DFT results

Task: estimate the PET-OMat-S (machine-learned potential) result for magnesium arsenide [Pn-3m].
Answer: cell volume per atom 24.1 Å3/atom
As measured, it has a volume of 22.70 Å³/atom (diffraction).

Task: estimate the MS2 result for ordered PdSi0.25Ge0.75 [Pm].
Answer: DOS near E_F (about ±0.4 eV) 0.266 states/eV per atom

Task: estimate the MACE-MPA-0+D3(BJ) (machine-learned potential) result for ordered Mg2Si0.5Ge0.5 [P4/mmm].
Answer: cell volume per atom 20.6 Å3/atom

Q: What does PET-OMat-S (machine-learned potential) give for a Sc substitutional on Zr in zirconia [P42/nmc] (substitution level 1/8)?
A: The energy of substitution is 2.68 eV.

Q: What does LDA give for the (11-20) surface plane of Hg2ZnS2Se [P3m1] (8.3 Å thick layer)?
A: The valence band maximum below the vacuum level is 5.96 eV.

Task: estimate the PET-OMat-S (machine-learned potential) result for the (010) surface of InGa2AlP4 [Cm] (9.8 Å film).
Answer: specific surface energy 0.63 J/m2

Task: estimate the r2SCAN+SOC result for the (010) surface plane of AuLiAsCl [Pmmn] (14.3 Å thick layer).
Answer: E_vac − E_F 4.91 eV

Q: What does PBEsol give for ordered Hf0.5Ti0.5O2 [Pmn21]?
A: The lattice parameter along the a axis is 3.882 Å, the b lattice parameter is 6.207 Å and the c-axis length is 9.225 Å.

Q: What does PBE give for a neutral Cu-on-Sb antisite defect in magnesium copper antimonide MgCuSb [I-4m2] (24-atom supercell at -1.5% equibiaxial strain parallel to (001), pure elements as reservoirs) (remark: doubtful: it includes the strain energy of another functional's geometry)?
A: The energy of formation is 1.21 eV.

Q: What does r2SCAN+rVV10 give for the (100) surface plane of lutetium cobalt manganese silicide LuCoMnSi2 [I-4m2] (7.7 Å thick layer)?
A: The DOS near E_F (about ±0.2 eV) is 0.528 states/eV per atom, the DOS spin polarization near E_F is -11.96 % and the maximum local spin moment is 3.430 Bohr magnetons.

Q: What does HSE06 give for the (110) surface plane of cubic gallium antimonide (10.8 Å thick layer)?
A: The valence band maximum below the vacuum level is 4.88 eV.
Experimentally, the (110) surface of GaSb (F-43m) has an ionisation energy of 4.76 eV (single crystal, (110) face, photoelectric threshold).

Task: estimate the SevenNet-l3i5 (machine-learned potential) result for Nb2C [P-3m1].
Answer: cell volume per atom 14.3 Å3/atom

Task: estimate the RPBE result for a neutral Si-on-Hf antisite defect (site 1 of 2) in Hf2GeSiO8 [I-4] (24-atom supercell).
Answer: theoretical widest gap in the density of states around E_F 2.710 eV and theoretical energy of the lowest unoccupied state relative to the highest occupied state 2.710 eV

Q: What does MS2 give for intermetallic YCu [Pm-3m]?
A: The DOS near E_F (about ±0.4 eV) is 0.661 states/eV per atom.

Q: What does HSEsol give for a sheet of InS [P63/mmc] (2 layers)?
A: The theoretical direct band gap is 2.245 eV.
Measurements on bulk InS (β, orthorhombic) find a smallest direct gap of 2.58 eV.

Task: estimate the PBE result for Al2Ga10SiAs11 [R3].
Answer: lattice parameter along the a axis 6.986 Å and c-axis length 40.20 Å

Task: estimate the PBE result for Zn2Cd2Te3Se [R3m] (remark: doubtful: it includes the strain energy of another functional's geometry).
Answer: enthalpy of formation -0.49 eV atom⁻¹

Q: What does HSE06 give for h-tungsten trioxide [P6/mmm]?
A: The theoretical direct band gap is 2.503 eV.
When WO3 (P21/c) is measured, the smallest direct gap is 3.5 eV (direct optical gap, photoelectrochemical).

Task: estimate the PBEsol result for a neutral missing Li atom (site 1 of 2) in lithium tantalum niobium oxide Li2TaNbO6 [R3] (40 atoms per supercell, pure elements as reference) (remark: doubtful: it includes the strain energy of another functional's geometry).
Answer: energy of formation 5.18 eV

Task: estimate the PET-OMat-S (machine-learned potential) result for the (010) surface plane of Hf4CN [Cmmm] (11.4 Å thick layer).
Answer: specific surface energy 1.76 J/m2

Task: estimate the PBE result for a neutral missing Zn atom in magnesium zinc oxide Mg2ZnO3 [Immm] (30-atom supercell).
Answer: total magnetic moment per cell 2 Bohr magnetons and maximum local spin moment 0.166 Bohr magnetons

Task: estimate the GFN1-xTB (tight binding) result for a neutral Ge interstitial in diamond-cubic germanium (32 atoms per supercell, pure elements as reference) (remark: doubtful: it includes the strain energy of another functional's geometry).
Answer: energy of formation 4.20 eV

Task: estimate the r2SCAN result for the neutral H interstitial in C15 V2Zr (vanadium-rich, 24 atoms/cell).
Answer: energy of formation -0.90 eV

Q: What does PBEsol give for the (010) surface plane of lanthanum yttrium scandium oxide LaYSc2O6 [Cm] (6.8 Å thick layer)?
A: The theoretical energy gap is 2.75 eV.